DFT results

According to r2SCAN+rVV10, rhombohedral BiSbSeTe₂ (space group R3m, no. 160) (remark: doubtful: it includes the strain energy of another functional's geometry) has an energy of formation of -0.26 eV per atom.
According to PBE+D3(BJ), trigonal Hf₂Pt₂SSe₇ (space group P3m1, no. 156) has an energy of formation of -0.88 eV per atom.
At the rev-vdW-DF2 level, trigonal Bi₄GeTe₇ (space group P3̄m1, no. 164) shows an energy of formation of -0.20 eV per atom. When it is measured, the formation enthalpy is -231.7 kJ/mol (powder, 298 K, EMF of concentration cells).
According to r2SCAN+D3(BJ), In5PAs4 (space group R3m) (remark: doubtful: it includes the strain energy of another functional's geometry) has an energy of formation of -0.36 eV per atom.
At the GGA-PBEsol level, trigonal YAlBN₃ (space group P3m1, no. 156) shows an energy of formation of -0.76 eV per atom.
According to GGA-PBEsol, monoclinic Na₃F₂Cl (space group C2/m, no. 12) has an energy of formation of -2.35 eV per atom.
At the GGA-PBEsol level, monoclinic Mg₃CuO₄ (space group Cm, no. 8) shows an energy of formation of -2.19 eV per atom.
At the MACE-MPA-0 (machine-learned potential) level, cubic Hf₆GaPb (space group Pm3̄, no. 200) shows an energy of formation of -0.08 eV per atom.